[r²SCAN] cubic TiCo2In (Fm-3m), using the HfCo2In cell parameters (remark: doubtful): density of states within about 0.2 eV of the Fermi level = 0.881 states/eV per atom, mean Fermi velocity = 2.495 10⁵ m/s, spin polarisation near the Fermi level = -34.39 %, largest spin moment on one atom = 1.262 μB
[HSE] MgRh2Al (P4/mmm): lowest optical phonon at the zone centre (negative if imaginary) = 140.6 cm⁻¹
[MACE-MPA-0 (machine-learned potential)] Ag2ZnSiS4 (Pc), -1% uniaxial strain along [001]: energy relative to the unstrained cell = 0.313 meV/atom, uniaxial stress, positive in tension = -0.460 GPa
[PET-OMat-S (machine-learned potential)] Mo2Sn3Si (Fmm2): bulk modulus = 127 GPa
[HSE] rhombohedral SnGe6C (R3m): volume = 21 Å³/atom
[r²SCAN] monoclinic scandium orthovanadate (P2/c): mean electron mass = 3.31 m_e
[optB86b-vdW] tetragonal magnesium germanium diphosphide (P-4m2): volume = 22 Å³/atom
[DD-r2SCANH] Na2N2C2SO (Pm): calculated smallest direct gap = 7.357 eV
[LDA] SrLa2SnO6 (R3), at 4 GPa: calculated band gap = 3.6 eV
[GGA-PBEsol] cubic perovskite barium zirconium oxide, +2% [001] uniaxial strain: volume = 15 Å³/atom; vs experiment: unstrained BaZrO3 (Pm-3m): volume 14.73 Å³/atom (diffraction)
[evGW0@r2SCAN] orthorhombic Al3PAsSb (C222), -3% [010] uniaxial strain: calculated smallest direct gap = 1.882 eV
[PET-OMat-S (machine-learned potential)] rhombohedral BaGa (R-3m), +1.5% [11-20] uniaxial strain: energy relative to the unstrained cell = 1.156 meV/atom, uniaxial stress, positive in tension = 0.574 GPa
[GGA-PBEsol] Au3Ge (Pm-3m) (remark: without LO-TO splitting): top optical phonon = 129 cm-1
[r²SCAN] trigonal Ba2Rh (P-3m1) (remark: without LO-TO splitting): top optical phonon = 102 cm-1
[PET-OMat-S+D3(BJ) (machine-learned potential)] gamma-InSe (R3m), +1.2% biaxial strain in the (0001) plane (remark: without LO-TO splitting): top optical phonon = 217 cm-1; vs experiment: unstrained InSe (gamma (layered), R3m): highest zone-centre phonon 227 cm⁻¹ (Raman)
[HSE] fluorite-type SiO2 (Fm-3m): calculated smallest direct gap = 3.589 eV; vs experiment: SiO2 (P42/mnm): optical gap 8.75 eV (single crystal, 290 K, optical absorption threshold)